With r2SCAN, we obtain for Cu3Au-type NbIr₃ (+2% [111] uniaxial strain) a unit-cell parameter a of 3.916 Å, a mass density of 18.51 g/cm3, a mean nearest-neighbour (NN) spacing of 2.748 Å, a shortest Nb–X distance (X in the first shell) of 2.748 Å, a maximum distance from Nb to its first-shell neighbors of 2.791 Å and a ⟨ε_⊥⟩ of -0.349 %. When unstrained NbIr3 (L12, Pm-3m) is measured, the density is 18.8 g/cm³. When unstrained NbIr3 (Pm-3m) is measured, a = 3.893 Å (diffraction). With PBEsol, we obtain for hexagonal CsYS₂ (cesium yttrium sulfide) (space group P6₃/mmc, no. 194) a unit-cell parameter a of 4.034 Å, a cell length c of 15.82 Å, a mass density of 4.259 g/cm3 and a mean nearest-neighbour (NN) spacing of 2.914 Å.